First-principles data

PBEsol run on Al8AsN7 (space group #216) finished: ΔEf = -1.1 eV atom⁻¹
r2SCAN run on ordered Mg0.2Zn0.8S0.2Se0.8 (space group #160), at 1.5 gigapascals finished: static dielectric constant = 9
PBEsol run on Cr3Al (space group Pm-3n) finished: D(E) averaged from about 0.2 eV below to about 0.2 eV above EF = 0.692 states/eV per atom
PBEsol run on ordered In1.5Ga0.5S1.5Se1.5 (space group #146), -1% equibiaxial strain in (0001) finished: energy difference ΔE with respect to the unstrained lattice = 2.031 meV/atom, mean biaxial stress (tension positive) = -1.452 GPa
r2SCAN run on CsDyS2 (space group #194) finished: average volume per atom = 29 Å³ per atom
PBEsol run on AlGaPSb (space group Cc) finished: B0 = 67 GPa
r2SCAN run on Mg2CdHgZn2Te6 (space group #3), -2.4% equibiaxial strain in (001) finished: calculated bandgap = 0.8 eV
mTASK run on AgCuAl2Se4 (space group I-42m) finished: electron band mass = 0.21 m_0
SG4 run on AgBSSe (space group I212121) finished: average high-frequency dielectric constant = 8.785, direction-averaged n(0) = 2.964
HSE06 run on ordered MgAl0.5Ga1.5O4 (space group #166), +3% shear, axes [11-20] and [1-100] finished: calculated minimum vertical band gap = 5.361 eV, energy difference ΔE with respect to the unstrained lattice = 2.942 meV/atom, tangential stress = 3.104 GPa
PBEsol run on TaVPt2Al2 (space group #115) finished: elastic constant C44 = 85.15 GPa, Poisson's ratio (Voigt–Reuss–Hill average) = 0.317, longitudinal sound velocity vl (polycrystalline) = 5.039 km s⁻¹, S-wave velocity of the polycrystalline material = 2.607 km s⁻¹, elastic Debye temperature θD = 335.2 K
rigid-ion Morse (force field) run on rhombohedral Ca3SiO5, -3.6% equibiaxial strain in (10-10) finished: average volume per atom = 13 Å³ per atom [experimental value: unstrained Ca3SiO5 (R3m): volume 13.10 Å³/atom (diffraction)]
evGW@r2SCAN run on ordered K0.5Na0.5TlI2 (space group #10), -1.5% axial strain in the [100] direction finished: calculated bandgap = 4.9 eV
LDA run on GaAsO3 (space group #160) (remark: without LO-TO splitting) finished: highest optical phonon frequency at Γ = 765 cm⁻¹
rSCAN run on RuW2N3 (space group Cm) finished: calculated bandgap = 0.0 eV
SOGGA run on RaNiBr6 (space group #166) finished: average volume per atom = 27 Å³ per atom